First-principles data

Crystal; Space group; System; Method; Remark; Result; measured
Ga2Al2P3As (010) surface; Cm, No. 8; 7.8-Å-thick slab; DFT (PBE); -; surface formation energy 0.66 J m-2; -
rucklidgeite (PbBi2Te4); R-3m; sheet, 1 layer; rev-vdW-DF2; -; CBM depth below vacuum 4.54 eV; -
AgCuAl (100) surface; C2/m, No. 12; 13.1-Å-thick slab; DFT (PBEsol); -; computed band gap 0.00 eV; -
Mn2FeO6; Cmce; sheet, 1 layer; PBE+D3(BJ); not the ground state; "density of states N(E) averaged over approximately E_F ± 0.2 eV 0.546 states/eV per atom; DOS spin polarization near E_F -100 %; maximum spin magnetic moment on a single atom 2.783 Bohr magnetons"; -
Cs4NaLiGa2Cl12; R3m; -; DFT (PBEsol); -; CBM effective mass 0.75 m0; -
monoclinic Ag2CO3; -; -; DFT (PBEsol); -; volume 12.3 A^3/atom; volume 12.57 Å³/atom (diffraction)
CuInSe2; P3m1, No. 156; +1% biaxial strain in the (0001) plane, indexed on the ordered cell; DFT (PBEsol); -; "a-axis length 4.108 Å; c-axis length 6.681 Å"; -
Al4PAs2Sb (010) surface; Cm, No. 8; 4.1-Å-thick slab; DFT (PBEsol); -; CBM depth below vacuum 3.80 eV; -
Cd4Te3Se; P-43m, No. 215; -; PET-MAD-S 1.6 (machine-learned potential); -; volume 33.6 A^3/atom; -
MgZnCd2O4; Pm; -; r2SCAN meta-GGA; -; volume 14.0 A^3/atom; -
MgZn2SeTe2 (010) surface; Imm2, No. 44; 6.4-Å-thick slab; DFT (PBEsol); -; surface formation energy 0.41 J m-2; -
CdMnCl4; -; 2D sheet; DFT (PBEsol); -; IP 6.27 eV; -